Calculated properties

Crystal  Space group  Case  Functional  Remark  Result  lab value
K2Au3  -  (100) film, about 7 Å thick  PBEsol+D3(BJ)  -  work function 3.22 eV  -
cubic ordered In0.5Ga0.5  #221  (110) surface, t_film = 10.0 Å  DFT (PBE)  doubtful: it includes the strain energy of another functional's geometry  surface energy 0.30 J/m2  -
MnSeO4  Cmcm  neutral Mn-on-Se antisite, 36-atom cell, from the pure elements  DFT (PBEsol)  not the ground state  defect formation energy -3.07 eV  -
trigonal InGa2B3N3P3  #157  -  DFT (PBEsol)  doubtful: it includes the strain energy of another functional's geometry  energy of mixing from InBNP and GaBNP in the P3m1 structure -1.697 meV/atom  -
monoclinic HfSi2N4  #6  -  DFT (PBE)  -  volume 12.5 Å³/atom  -
shandite-type Rh3Pb2S2  -  P_S center, on 1 of 8 sublattice sites  r2SCAN meta-GGA  -  lattice constant a 5.738 Å; lattice constant c 14.00 Å; mean distance from the doped site to its 3 nearest neighbours 2.277 Å; change in volume per atom -0.313 %  -
2H-zinc sulfide  -  (11-20) surface, t_film = 7.7 Å  DFT (PBE)  -  surface energy 0.37 J/m2  -
orthorhombic In2AlN3  #36  (100) surface, t_film = 5.1 Å  HSE06@PBE  -  calculated band gap 1.38 eV  -
monoclinic MgAl  #10  -  DFT (PBEsol)  -  volume 19.3 Å³/atom  -
monoclinic ordered Mg0.5Zn0.5O  #12  (010) surface, t_film = 7.5 Å  SevenNet-0 (machine-learned potential)  -  surface energy 1.79 J/m2  -
rhombohedral Mg2GeSiO6  #146  Ga_Si center, on 1 of 4 sublattice sites  DFT (PBE)  -  substitution energy 4.76 eV  -
trigonal Al2BAs3  #156  V_Al (q = 0) center (site 2 of 2), 24-atom supercell, referenced to the pure elements  r2SCAN meta-GGA  doubtful: it includes the strain energy of another functional's geometry  defect formation energy 3.46 eV  -
HfZrSnSe6  -  sheet  HSE06@PBE  -  ionization energy 6.18 eV  -
monoclinic WMoS2Se2  #6  V_Mo (q = 0) center (next to 2 S and 4 Se), 24-atom supercell, referenced to the pure elements  vdW-DF-cx  doubtful: it includes the strain energy of another functional's geometry  defect formation energy 5.34 eV  -
rhombohedral ordered AlAs0.5Sb0.5  #160  (11-20) surface, t_film = 4.2 Å  DFT (PBE)  -  electron affinity 3.68 eV  -
tetragonal Y2Sc3N5  #139  -  DFT (PBEsol)  -  lattice constant a 3.294 Å; lattice constant c 23.09 Å  -
hcp scandium  -  (0001) surface, t_film = 10.3 Å  PET-OMAD-S (machine-learned potential)  -  surface energy 1.16 J/m2  -
orthorhombic PtNiGeSi  #25  -  DFT (PBEsol)  -  volume 13.7 Å³/atom  -
RhO2  P42/mnm  -  DFT (PBEsol)  -  density of states within about 0.4 eV of the Fermi level 0.561 states/eV per atom  -
rock-salt PbSe  Fm-3m  -  DFT (PBE)  -  bulk modulus 46 GPa  bulk modulus 47.9 GPa (rock salt, 298 K, high-pressure neutron powder diffraction)
wurtzite gallium phosphide  #186  V_P (q = 0) center, 36 atoms per supercell  DFT-LDA  doubtful  net spin moment of the cell 0.283 μB; largest spin moment on one atom 0.022 μB  -
hexagonal NiAg  #187  (11-20) surface, t_film = 6.8 Å  DFT (PBE)  -  mean distance to the nearest neighbour 2.501 Å; distance between the film's outermost nuclei 5.802 Å; shortest distance between two atoms 2.311 Å  -
NaScPd2  P4/mmm  (110) surface, 4.6 Å film  DFT (PBE)  -  surface energy 0.80 J/m2  -
karrooite (magnesium dititanate)  -  (001) surface, t_film = 10.1 Å  DFT (PBEsol)  -  ionization energy 6.17 eV  -